- ZnRu₄Ta₃ (R3̄m): N12 calculated VBM–CBM gap 0.00 eV
- Ga₅Mn₂ (P4/mbm), biaxially strained by -1.5% in the (001) plane: PBEsol average DOS within approximately ±0.4 eV of the Fermi level 0.461 states/eV per atom, spin polarization near E_F -22.95 %, highest spin magnetic moment among all atomic sites 2.101 μB, average in-plane stress (σ_xx + σ_yy)/2 (tensile > 0) -4.722 GPa; vs expt.: unstrained Ga5Mn2 (P4/mbm): ordered moment 1.777 μB (for Mn, neutron diffraction)